Task: estimate the PBEsol result for monoclinic hafnium zirconium molybdenum carbide HfZrMo2C4 in C2/m (-2.4% biaxial strain in the (001) plane, other dimensions held).
Answer: ⟨dNN⟩ 2.165 Å, minimum distance from Mo to its nearest neighbors 2.142 Å and maximum first-shell bond length around molybdenum 2.235 Å

Q: What does PBE give for monoclinic magnesium zinc oxide MgZn2O3 in Cm (+2% uniaxial strain along [010], other dimensions held)?
A: The direction-averaged hole mass mh (harmonic mean) is 0.686 m0, the strain energy is 2.649 meV per atom and the uniaxial stress (tension positive) is 3.694 GPa.

Task: estimate the r2SCAN result for rhombohedral ruthenium tantalum oxide RuTa3O8 in R-3.
Answer: calculated band gap 0.00 eV

Q: What does PBE give for trigonal gallium aluminum nitride Ga5AlN6 in P3m1 (-1.2% biaxial strain in the (10-10) plane)?
A: The strain energy is 3.907 meV per atom and the average in-plane stress (tensile positive) is -4.557 GPa.

Q: What does PBE give for tetragonal ordered PbS0.2Te0.8 in I4/mmm?
A: The calculated band gap is 0.50 eV.

Task: estimate the PBEsol result for trigonal ordered Ge0.25Si0.75O2 in P3 (+1.2% biaxial strain in the (0001) plane).
Answer: strain energy 0.561 meV per atom and average in-plane stress (tensile positive) 0.711 GPa

Task: estimate the HSE06 result for CdSe in P3221.
Answer: calculated minimum vertical band gap 1.418 eV
In the lab, CdSe (hexagonal, P63mc) shows a band gap of 1.74 eV.

Task: estimate the r2SCAN result for orthorhombic Cs4 Ge3 S3 in Fmm2 (at 1 GPa).
Answer: D(E) averaged from about 0.2 eV below to about 0.2 eV above EF 0.262 states/eV per atom

Task: estimate the PBE result for YSi in Pm-3m.
Answer: D(E) averaged from about 0.2 eV below to about 0.2 eV above EF 1.040 states/eV per atom, average Fermi velocity 4.393 10⁵ m/s and relative total energy (Cmcm phase taken as zero) 437.1 meV per atom

Q: What does mBJ give for chalcopyrite ZnSiAs2 (-3% biaxial strain in the (100) plane, other dimensions held)?
A: The electron effective mass is 0.37 m0.

Task: estimate the PBEsol result for CdSnSb2 in R3m (-1.5% biaxial strain in the (0001) plane).
Answer: lattice parameter along the a axis 4.553 Å, unit cell dimension c 22.58 Å, density 5.833 g/cm^3, ⟨dNN⟩ 2.768 Å, minimum distance from Sb to its nearest neighbors 2.713 Å and maximum first-shell bond length around antimony 2.893 Å

Q: What does r2SCAN give for cubic gallium telluride Ga3Te in Fm-3m (remark: doubtful: it includes the strain energy of another functional's geometry)?
A: The formation energy from the elements is 0.28 eV atom⁻¹.

Task: estimate the PBE result for cubic iron cadmium germanide Fe2Cd3Ge in Fd-3m.
Answer: calculated Eg sampled on the k-grid (possibly larger than the full-zone gap, set to 0 when less than 0.1 eV) 0.00 eV

Task: estimate the GW (G0W0 from PBE) result for BaSe3 in P-421m (+3% uniaxial strain along [100]).
Answer: calculated minimum vertical band gap 1.828 eV
When unstrained BaSe3 (P-421m) is measured, the smallest direct gap is 1.7 eV (powder, optical absorption edge).

Task: estimate the GLLB-SC result for orthorhombic ordered Mg0.375Cd0.625Te in Amm2 (Amm2 order with 54% unlike pairs).
Answer: electron effective mass 0.14 m0

Task: estimate the PBE result for fluorite CdF2 (+2.4% biaxial strain in the (111) plane, other dimensions held).
Answer: εs 11.3
As measured, unstrained CdF2 (Fm-3m) has a static permittivity of 8.33 (300 K, at 0.1-10 MHz).

Task: estimate the PBE+U result for LiFeTaO4 in P4122.
Answer: largest local spin magnetic moment μ_spin 3.720 Bohr magnetons

Q: What does PBEsol give for tetragonal Fe-Co-Ni compound Fe4CoNi3 in I4/mmm?
A: The mean atomic volume is 10.7 A^3/atom.

Q: What does PBEsol give for tetragonal lanthanum yttrium aluminum oxide LaYAl2O6 in I-42m?
A: The lowest Γ-point phonon frequency excluding acoustic modes (imaginary reported as negative) is -123.9 1/cm.

Task: estimate the r2SCAN result for cubic ZrH2 (remark: doubtful: the cell is unstable against strain in DFT).
Answer: C11 102.0 GPa, C12 158.8 GPa and C44 -16.44 GPa

Task: estimate the PBE result for orthorhombic ordered Zr0.5Ti0.5Ge in Amm2 (-0.75% uniaxial strain along [100]).
Answer: mean atomic volume 17.8 A^3/atom

Q: What does PBE+SOC give for beta′-MgAg (+1.5% uniaxial strain along [110]) (remark: without LO-TO splitting)?
A: The maximum zone-center phonon frequency (no LO-TO splitting) is 213 1/cm.

Task: estimate the r2SCAN result for cubic PdSe2.
Answer: D(E) averaged from about 0.4 eV below to about 0.4 eV above EF 0.546 states/eV per atom

Q: What does r2SCAN give for rhombohedral B2 N1 Sb1 in R3m?
A: The D(E) averaged from about 0.2 eV below to about 0.2 eV above EF is 0.176 states/eV per atom and the average Fermi velocity is 4.349 10⁵ m/s.

Task: estimate the PET-OMAD-S (machine-learned potential) result for rhombohedral In2 N1 P1 in R3m (-1% biaxial strain in the (0001) plane).
Answer: mean atomic volume 19.9 A^3/atom

Task: estimate the PET-OMat-S (machine-learned potential) result for tetragonal chromium cobalt arsenide CrCoAs in P4/nmm.
Answer: B0 67 GPa

Q: What does r2SCAN give for orthorhombic titanium vanadium manganese boride TiVMn2B2 in Fmm2 (+4.5% shear strain between [010] and [100])?
A: The magnetic moment is 0.48 μB per atom.

Task: estimate the LDA result for orthorhombic As1 B4 P2 Sb1 in Pmm2.
Answer: direction-averaged hole mass mh (harmonic mean) 0.268 m0, shear modulus (VRH average) 135.1 GPa, aggregate Young's modulus Y (VRH) 309.9 GPa, Hill-averaged Poisson ratio 0.147 and theoretical Vickers hardness (Hv, empirical model) 20.40 GPa

Q: What does PBE+SOC give for rock-salt ZrN?
A: The D(E) averaged from about 0.2 eV below to about 0.2 eV above EF is 0.331 states/eV per atom and the average Fermi velocity is 10.19 10⁵ m/s.

Task: estimate the PET-OMAD-S (machine-learned potential) result for WMoRu6 in P-6m2 (-2.25% uniaxial strain along [1-100]).
Answer: strain energy 8.308 meV per atom and uniaxial stress (tension positive) -8.899 GPa

Task: estimate the PBEsol result for NiCu in Cmmm.
Answer: average Fermi velocity 3.488 10⁵ m/s and relative total energy (P4/nmm phase taken as zero) 50.69 meV per atom

Q: What does PET-MAD-S 1.6 (machine-learned potential) give for GeNb3C3Sn in Pm?
A: The formation energy from the elements is 0.29 eV atom⁻¹.